NH4At in Imm2, +1% biaxial strain in the (001) plane by N12 (remark: without LO-TO splitting) → top optical phonon 3390 cm-1
KAuTe in F-43m by DFT-r2SCAN (remark: without LO-TO splitting) → top optical phonon 168 cm-1
α-MgCl2 in R-3m, +1.8% shear strain between [1-100] and [11-20] by optPBE-vdW (remark: without LO-TO splitting) → top optical phonon 338 cm-1
RbMgN₃O₆ in R3, rhombohedral by DFT-PBEsol (remark: without LO-TO splitting) → top optical phonon 1386 cm-1
CsNaMg2Sb2 in P-3m1 by DFT-PBEsol (remark: without LO-TO splitting) → top optical phonon 253 cm-1
Mg2AlGeP in P21/m by PET-OMAD-S (machine-learned potential) (remark: without LO-TO splitting) → top optical phonon 402 cm-1
K2Sr2AsP in P-4m2, on the lattice of K2Ba2AsP by DFT-PBEsol (remark: without LO-TO splitting) → top optical phonon 173 cm-1
PdPt3Ag in C2/c by DFT-PBEsol (remark: without LO-TO splitting) → top optical phonon 215 cm-1
Zr₂Co₂NiPd in C2/m, monoclinic by SevenNet-0 (machine-learned potential) (remark: without LO-TO splitting) → top optical phonon 290 cm-1
NbWVC₃ in Amm2, orthorhombic by DFT-PBEsol (remark: without LO-TO splitting) → top optical phonon 618 cm-1
LiZrPdAl in F4̄3m, cubic by PET-OMAD-S (machine-learned potential) (remark: without LO-TO splitting) → top optical phonon 405 cm-1
thallium indium telluride (TlInTe₂) in I4̄m2, tetragonal by DFT-r2SCAN (remark: without LO-TO splitting) → top optical phonon 177 cm-1
TaPt in P4/nmm, tetragonal by DFT-HSE06 (remark: without LO-TO splitting) → top optical phonon 191 cm-1
Ba₂Sr₂AsSbBr₂ in P2/m, monoclinic by DFT-HSE06 (remark: without LO-TO splitting) → top optical phonon 144 cm-1
NiAgSn₈ in C222, orthorhombic by DFT-PBEsol (remark: without LO-TO splitting) → top optical phonon 176 cm-1
barium silicide (BaSi₂) in P4₃32, cubic by SOGGA (remark: without LO-TO splitting) → top optical phonon 382 cm-1; vs experiment: BaSi2 (orthorhombic, Pnma): highest zone-centre phonon 486 cm⁻¹ (film, Raman microscopy)